Simulation summary

At the HISS+SOC level, Sc2CF2 MXene (in the In2CF2 lattice) shows a calculated minimum direct energy gap of 3.107 eV.
At the HISS level, Ca3VO4 (No. 13) shows a calculated band gap E_g of 4.28 eV.
According to r2SCAN, TiW2N3 (No. 186) has a cell volume per atom of 11.8 Å3/atom.
At the r2SCAN level, Ba2O8IBr3 (No. 5) (remark: doubtful: the cell and its end members may not have kept one structure) shows an energy relative to the composition-weighted average of BaO4Br2 and BaO4I2 in their Ccce forms of 1.118 meV per atom.
At the HISS level, In4AlPAs4 (No. 44) shows a calculated minimum direct energy gap of 1.335 eV and a harmonic average of the effective mass of holes over crystal directions of 0.175 m0.
At the HSE06 level, Pt5SiP (No. 123) shows a near-Fermi-level density of states (DOS, window half-width ≈ 0.2 eV) of 0.301 states/eV per atom.
According to BLYP, SrCu2Te2 (I4/mmm) has a calculated band gap E_g of 0.59 eV.
According to rVV10, skippenite (Bi2Se2Te) (under +1.2% shear between [1-100] and [11-20]) has a strain energy of 0.374 meV per atom and a shear component of the stress tensor of 0.314 GPa.
At the r²SCAN+D3(BJ)-ATM level, Zn2Ge3O8 (No. 12) shows an average high-frequency dielectric constant of 3.729 and a zero-frequency electronic refractive index (directional average) of 1.931.
At the r²SCAN+D3(BJ)-ATM level, Sc3Ti3W2Zn4 (No. 139) shows a magnetization M of 0.10 μB/atom.
At the PET-MAD-S 1.6+D3(BJ) (machine-learned potential) level, Sr2PbO4 (strontium orthoplumbate) (No. 55) shows a cell volume per atom of 15.5 Å3/atom. As measured, it has a volume of 15.47 Å³/atom (diffraction).
At the rMS-RPBEl level, BaRuFeO6 (P312) shows a magnetization M of 0.22 μB/atom.
At the HSE06 level, Rb2K2SrCa3Sb4 (Fmm2) (remark: doubtful: it includes the strain energy of another functional's geometry) shows an energy relative to the composition-weighted average of RbKCa2Sb2 and RbKSr2Sb2 in their P4mm forms of 3.570 meV per atom.
According to rSCAN, HfV2N (P4/nmm) has a near-Fermi-level density of states (DOS, window half-width ≈ 0.2 eV) of 0.844 states/eV per atom.
At the TM level, GaFeN8 (No. 2) shows a calculated band gap E_g of 0.00 eV.
At the r2SCAN level, Ga4AsPSb2 (No. 82) shows a min. optical phonon freq. at Γ (imag. as negative) of 71.66 cm^-1.
According to LDA, Sn4STe3 (R-3m) has an enthalpy of formation of -0.29 eV atom⁻¹.
According to DD-r²SCANH, Al2SSe2 (No. 9) (-2% equibiaxial strain in (010)) has a calculated minimum direct energy gap of 4.500 eV.
According to PBEsol, Rb5KSOTe (No. 99) has a c11 of 22.15 GPa, a c12 of 4.45 GPa, a c13 of 10.55 GPa, a c33 of 26.46 GPa and a c44 of -2.20 GPa.
According to r2SCAN, TlInSeCl6 (No. 82) has a cell volume per atom of 27.1 Å3/atom.
According to r2SCAN, ZnTe (P6422) (+2.4% biaxial strain in the (11-20) plane, other dimensions held) has a min. optical phonon freq. at Γ (imag. as negative) of 51.54 cm^-1.
At the HSE06 level, Ba2SrIn (No. 99) shows a near-Fermi-level density of states (DOS, window half-width ≈ 0.2 eV) of 0.983 states/eV per atom, an average Fermi velocity of 2.855 10⁵ m/s, a Hill-averaged shear modulus G_H of 7.33 GPa, a Hill-averaged Young's modulus of 18.54 GPa, a c11 of 22.11 GPa and a c12 of 8.20 GPa.
At the r²SCAN+D3(BJ) level, Hf2S3Se (No. 6) (-0.75% equibiaxial strain in (100)) shows a cell volume per atom of 22.9 Å3/atom.
At the MACE-MPA-0 (machine-learned potential) level, NiWO4 (P-1) (remark: not the ground state; without LO-TO splitting) shows a highest-frequency Γ mode without LO–TO splitting of 836 cm^-1. Measurements on NiWO4 (P2/c) find a highest zone-centre phonon of 887 cm⁻¹ (powder, Raman scattering).